DFT results

- Li5PS4Cl2 (Amm2), Bi substituting for S (4-fold site), 6.25% Bi: GGA-PBEsol unit cell dimension a 7.209 Å, lattice parameter b 10.41 Å, c-axis length 5.968 Å, mean dopant–nearest-neighbour distance 2.560 Å, change in cell volume per atom 2.086 %
- L21 MnCo2Si, Ta-for-Co substitution (TaCo), 1/16 substitution: GGA-PBEsol unit cell dimension a 5.601 Å, mean dopant-site bond length (CN = 8) 2.506 Å, change in cell volume per atom 2.199 %
- GeSi2C2Sn (Pmm2, no. 25), B-for-C substitution (BC) (next to 4 Si), 1/8 substitution: r²SCAN unit cell dimension a 3.182 Å, lattice parameter b 11.37 Å, c-axis length 5.001 Å, mean dopant-site bond length (CN = 4) 1.980 Å, change in cell volume per atom 1.892 %
- MgCd6SeTe6 (R3m, no. 160): r²SCAN unit cell dimension a 4.579 Å, c-axis length 78.58 Å
- La2YScO6 (Pm, no. 6): r²SCAN unit cell dimension a 6.083 Å, lattice parameter b 3.961 Å, c-axis length 6.241 Å
- Ge3Si (Pmma): r²SCAN unit cell dimension a 3.966 Å, lattice parameter b 3.970 Å, c-axis length 11.20 Å
- In5GaSe3S3 (P3m1, no. 156), Si-for-Ga substitution (SiGa), 1/4 substitution: r²SCAN+D3(BJ) unit cell dimension a 3.911 Å, c-axis length 24.59 Å, mean dopant-site bond length (CN = 4) 2.442 Å, change in cell volume per atom 0.180 %
- Y3CoNi2 (P4/mmm): GGA-PBEsol unit cell dimension a 3.312 Å, c-axis length 9.990 Å
- CrFeIr2 (Pmm2): r²SCAN unit cell dimension a 2.654 Å, lattice parameter b 4.131 Å, c-axis length 4.548 Å
- AuSn4Sb3 (Pmn2_1, no. 31), In-for-Sn substitution (InSn) (site 1 of 3), 1/16 substitution: r²SCAN unit cell dimension a 9.118 Å, lattice parameter b 8.011 Å, c-axis length 7.650 Å, mean dopant-site bond length (CN = 4) 2.844 Å, change in cell volume per atom -0.228 %
- HfPdTe4 (P-3m1, no. 164): r²SCAN+rVV10 unit cell dimension a 3.994 Å, c-axis length 12.24 Å
- MoAl5 (P6_322, no. 182): GGA-PBEsol unit cell dimension a 4.880 Å, c-axis length 8.818 Å [experiment: a = 4.912, c = 8.86 Å (diffraction)]
- Na3Sr3La3O2F16 (P1), far pair: HSE unit cell dimension a 7.344 Å, lattice parameter b 7.332 Å, c-axis length 7.385 Å, d_min(O–O) 4.536 Å
- MgScCu2Ga2 (P-3m1, no. 164), Au-for-Cu substitution (AuCu), 1/12 substitution: r²SCAN unit cell dimension a 4.273 Å, c-axis length 6.137 Å, mean dopant-site bond length (CN = 3) 2.570 Å, change in cell volume per atom 1.135 %
- Y8Sb3Te4 (C2/m, no. 12), P-for-Te substitution (PTe) (site 3 of 3), 1/8 substitution: r²SCAN unit cell dimension a 12.18 Å, lattice parameter b 12.18 Å, c-axis length 8.603 Å, mean dopant-site bond length (CN = 6) 2.810 Å, change in cell volume per atom -1.274 %
- pyrochlore Y2V2O7, Mo-for-Y substitution (Mo_Y), 1/8 substitution: r²SCAN unit cell dimension a 9.949 Å, mean dopant-site bond length (CN = 2) 2.033 Å, change in cell volume per atom -1.393 %
- MgTa2O6 (P42/mnm), Ge substituting for Ta, 1 in 8: r²SCAN unit cell dimension a 4.700 Å, c-axis length 9.149 Å, mean dopant-site bond length (CN = 6) 1.915 Å, change in cell volume per atom -1.464 %
- θ-Al2Cu (I4/mcm): r²SCAN unit cell dimension a 6.010 Å, c-axis length 4.775 Å, ρ 4.524 g cm⁻³, nearest-neighbor distance averaged over all atoms 2.501 Å, shortest interatomic distance d_min 2.388 Å [experiment: a = 6.07, c = 4.89 Å (khatyrkite, X-ray diffraction), density 4.35 g/cm³]
- tetragonal calcium tungsten oxide, vanadium-for-Ca substitution, 1/8 substitution: HSE unit cell dimension a 5.235 Å, c-axis length 11.41 Å, mean dopant-site bond length (CN = 8) 2.451 Å, change in cell volume per atom -1.006 %
- BaGaTaO5 (C2/c, no. 15): r²SCAN unit cell dimension a 7.081 Å, lattice parameter b 9.457 Å, c-axis length 7.555 Å
- Ta2WMoS8 (P3m1, no. 156), vanadium-for-Ta substitution (site 1 of 2), 1/6 substitution: r²SCAN+rVV10 unit cell dimension a 3.240 Å, c-axis length 24.74 Å, mean dopant-site bond length (CN = 6) 2.404 Å, change in cell volume per atom -0.346 %
- RhBiS2 (R-3m, no. 166), O-for-S substitution (OS), 1/14 substitution: r²SCAN unit cell dimension a 3.508 Å, c-axis length 24.10 Å, mean dopant-site bond length (CN = 3) 2.232 Å, change in cell volume per atom -2.043 %
- Li2RhGa (F-43m, no. 216): r²SCAN unit cell dimension a 5.940 Å, ρ 5.912 g cm⁻³, nearest-neighbor distance averaged over all atoms 2.572 Å, mean interatomic distance between gallium and its 8 nearest neighbouring atoms 2.572 Å [experiment: a = 6.032 Å]
- Ti4Co3Pd (R-3m, no. 166): r²SCAN unit cell dimension a 4.302 Å, c-axis length 21.04 Å
- Si4CGe3 (Pmm2, no. 25): r²SCAN unit cell dimension a 3.718 Å, lattice parameter b 3.720 Å, c-axis length 21.23 Å
- In2SeS (P6_3mc, no. 186), Al-for-In substitution (AlIn) (site 1 of 4), 1/24 substitution: r²SCAN+D3(BJ) unit cell dimension a 3.936 Å, c-axis length 33.14 Å, mean dopant-site bond length (CN = 4) 2.493 Å, change in cell volume per atom -0.724 %
- magnesium aluminum oxide spinel (Fd-3m, no. 227): r²SCAN unit cell dimension a 8.084 Å [experiment: a = 8.083 Å (face-centred cubic)]
- Ta2CN (Cmc2_1, no. 36), O-for-N substitution (ON), 1/8 substitution: r²SCAN unit cell dimension a 5.749 Å, lattice parameter b 5.968 Å, c-axis length 5.178 Å, mean dopant-site bond length (CN = 6) 2.279 Å, change in cell volume per atom 0.076 %
- InCr4NiSe8 (I-4m2, no. 119): GGA-PBEsol (remark: doubtful) unit cell dimension a 7.368 Å, c-axis length 10.42 Å
- MnTeMoO6 (P2_12_12, no. 18): r²SCAN+rVV10 (remark: not the ground state) unit cell dimension a 5.092 Å, lattice parameter b 5.278 Å, c-axis length 8.874 Å, ρ 5.215 g cm⁻³, nearest-neighbor distance averaged over all atoms 1.851 Å, average spacing between adjacent layers 8.873 Å
- tantalum diboride (P-3m1, no. 164), Ni-for-Ta substitution (NiTa), 1/18 substitution: r²SCAN unit cell dimension a 3.088 Å, c-axis length 3.301 Å, mean dopant-site bond length (CN = 12) 2.421 Å, change in cell volume per atom -0.198 %
- InAl6Sb7 (R3m, no. 160), Hg-for-In substitution (HgIn), 1/4 substitution: r²SCAN unit cell dimension a 4.393 Å, c-axis length 75.81 Å, mean dopant-site bond length (CN = 4) 2.774 Å, change in cell volume per atom -0.241 %